crystal, space group, case, theory, remark, theoretical band gap [eV], experiment
Pb2HfTiO6, I4/m, -, DFT-HSE06, "doubtful: the step to a band edge, which was taken from another method's bands, may not hold here", 3.54, -
ordered In0.25Ga0.25Al0.5As0.75Sb0.25, P21, pressure: 6 GPa, PW91, -, 0.94, -
SnCdO2, P4mm, -, HSE06@PBE, -, 1.24, -
1T-HfSe2, P-3m1, -1% axial strain in the [11-20] direction, rev-vdW-DF2, -, 0.39, unstrained HfSe2 (P-3m1): band gap 1.1 eV
ordered Sb2S1.5Se0.5Te, -, "2D sheet, +4% uniaxial strain along the shortest lattice vector", DFT-HSE06, -, 0.93, -
Hf2NbTi2C5, R3m, -, WC, -, 0.00, -
WS2, P63/mmc, -, GW (G0W0 from LDA), -, 1.36, "band gap 1.3 eV (2H, indirect)"
Co9NbTa2, P-3m1, pressure: 10 GPa, DFT-r2SCAN, -, 0.00, -
KNaSn7, P3m1, on the lattice of KNaPb7, DFT-PBE, -, 0.00, -
Al2InSc3N6, P3m1, -, DFT-PBE, "doubtful: the k-points may have missed a band edge, or a crossing of bands", 0.60, -
TaTiRu2Co2, Imm2, -, DFT-r2SCAN, -, 0.00, -
Cu3Co2, R-3m, (0001) in-plane biaxial strain of +1.5%, DFT-PBEsol, -, 0.00, -
ordered In0.5Ga0.5Sb0.75P0.25, R3m, +4.5% axial strain in the [11-20] direction, PBE+D3(BJ), -, 0.00, -
ZrRb4Se4, P-43m, "+2% biaxial strain in (110), no Poisson relaxation", HSE06@PBE, -, 3.45, -
ordered Zr0.25Ti0.75N, C2/m, +0.75% axial strain in the [001] direction, WC, -, 0.00, -
Tl2As2SnS6, P-3, +0.5% axial strain in the [0001] direction, DFT-PBE, -, 0.99, "unstrained Tl2As2SnS6 (P-3): optical gap 1.68 eV (at an unstated temperature, by diffuse reflectance)"
ordered Ge0.5Si0.5C, P-6m2, -1% axial strain in the [0001] direction, HSE06@PBE, -, 2.06, -
ordered WS0.5Se1.5, P-3m1, pressure: 0.5 GPa, HSE06@PBE, -, 1.03, -
simple cubic As, -, -, r²SCAN+D4, -, 0.00, As (amorphous): band gap 1.18 eV (300 K)
ordered GaSe0.25S0.75, P3m1, (0001) in-plane biaxial strain of -0.75%, DFT-PBE, -, 1.49, -
BaAl2ZrO6, R32, -, GLLB-SC, -, 5.64, -
SnO2, P3121, -, GW (G0W0 from PBE), -, 3.40, SnO2 (P42/mnm): band gap 3.5 eV (approximate)
RuBaO3, Imma, lattice fixed to that of SrRuO3, HSEsol, -, 0.00, -
Ta2PSbS2, Cm, "+0.75% shear, axes [010] and [100]", MS2, -, 0.00, -
Cs2TlVF6, Fm-3m, -, DFT-PBEsol, -, 0.00, -
ordered Si0.5Ge0.5, Cm, -, DFT-r2SCAN, -, 0.73, "Si0.5Ge0.5 (alloy, amorphous): optical gap 1.43 eV (film, hydrogenated a-Si,Ge:H, about 50 at.% Ge, magnetron sputtered, Tauc plot)"
HfCd2GeO6, R3, -, DFT-PBEsol, -, 2.11, -
Ti2La3N3O4, I-4m2, "-4.5% biaxial strain in (001), no Poisson relaxation", PBE0, -, 3.13, -
cubic SrTiO3, Pm-3m, -, DFT-PBEsol, -, 1.88, band gap 3.25 eV (cubic perovskite)
CuAl7, R-3m, -, DFT-PBE, -, 0.00, -
ordered Hf0.25Zr0.75N, R-3m, lattice fixed to that of HfTi3N4, DFT-PBEsol, -, 0.00, -
1T-SnSSe, -, -, DFT (LDA), -, 0.58, "SnSSe (alloy, P-3m1): band gap 1.59 eV (nanostructure, diffuse reflectance)"